Calculated properties

| crystal | symmetry | case | functional | remark | result | experiment |
|---|---|---|---|---|---|---|
| C54 TiGe2 | Fddd | (010) surface | r2SCAN+rVV10 | - | surface energy γ 1.6 J m-2 | - |
| cubic Mn2Y2O7 | Fd-3m | - | r²SCAN | - | calculated density 5.47 g/cm3; energy relative to the most stable decomposition products -76 meV/atom; cohesive energy 6.09 eV per atom | - |
| SmCuO2 | R-3m | - | r²SCAN | - | cell volume per atom 17 A^3/atom | volume 16.51 Å³/atom (diffraction) |
| Y5HfN4 | C2/m | - | r2SCAN, for its lowest face | - | surface energy 0.81 J m-2; work function 2.40 eV | - |
| tetragonal In2CuLiTe4 | I-4 | - | r²SCAN | - | energy cost of the most favourable interchange of two atoms of different species -0.03 eV | - |
| hexagonal lithium zinc antimonide(10-10) surface | - | - | r²SCAN | - | molecular H2 adsorption energy (DFT, r2SCAN) -0.07 eV | - |
| orthorhombic Ta2TiC3 | Immm | - | r²SCAN | - | shear modulus 230 GPa; Young's modulus of elasticity 555 GPa | - |
| NbCoRu | P63/mmc | (11-20) surface | r²SCAN | - | DFT-r2SCAN adsorption energy of atomic hydrogen -0.88 eV | - |
| monoclinic W7Al8NiO32 | C2 | - | r2SCAN+U | - | K0 231 GPa | - |
| orthorhombic calcium tantalum oxynitride | Pna2_1 | - | HSE | - | magnetization M 0.0 μB per atom | - |
| monoclinic AuPdPr | C2/m | - | r²SCAN | 4f moments left out | magnetization M 0.0 μB per atom | - |
| orthorhombic Ir3Fe5 | Cmmm | - | OFR2 | - | formation energy 0.0 eV per atom | - |
| triclinic ScBi23Ge2O40 | P1 | - | r2SCANh | - | magnetization M 0.0 μB per atom | - |
| SbB3O6 | C2 | wavelength: 546 | HSE06 with independent particles, at 546 nm | - | HSE06 refractive index at 546 nm (for photon energies below the direct gap) 1.81; Δn at 546 nm (HSE06 bands, for hν < direct Eg) 0.160 | - |
| hexagonal GaNi2 | P6_3/mmc | - | r²SCAN | - | cell volume per atom 11 A^3/atom | - |
| tetragonal Hf3LiN4 | I4/mmm | - | r2SCAN+rVV10 | - | shear modulus 182 GPa; Young's modulus of elasticity 438 GPa | - |
| monoclinic Sn2ZnAs3(010) surface | Cc | - | r²SCAN | on (010), next to As and Sn | r2SCAN activation energy for H2 dissociation from the gas phase 0.87 eV; dissociation barrier of adsorbed H2 (r2SCAN) 0.92 eV; energy of the H2 dissociation transition state with the r2SCAN functional 0.87 eV; r2SCAN dissociative adsorption energy of H2 (adjacent fragments) 0.63 eV | - |
| triclinic nickel(II) metavanadate | - | - | r²SCAN | - | formation energy -2.2 eV per atom | - |
| orthorhombic InZn2Ca | Pmma | - | r²SCAN | - | calculated density 5.69 g/cm3; energy relative to the most stable decomposition products 33 meV/atom; cohesive energy 2.22 eV per atom; density of states at the Fermi level 0.33 per eV per atom | - |
| monoclinic Al3Pt2Pr | C2/m | - | r²SCAN | - | cell volume per atom 19 A^3/atom | - |
| Zr2CuGe4 | Cmcm | - | r²SCAN | - | magnetization M 0.0 μB per atom | - |
| Heusler GaPd2Sc | - | - | r²SCAN | - | formation energy -0.9 eV per atom | - |
| monoclinic Cu2Tb3Ge4(310) surface | C2/m | - | r²SCAN | - | E_vac − EF 3.8 eV | - |
| cubic NbGe | P2_13 | interstitial silver | r²SCAN | - | binding energy (BE) of one additional Ag atom -3.13 eV; change in cell volume induced by one extra silver atom 21.3 Å³; difference in total cell magnetic moment (with minus without one interstitial Ag atom) 0.00 Bohr magnetons | - |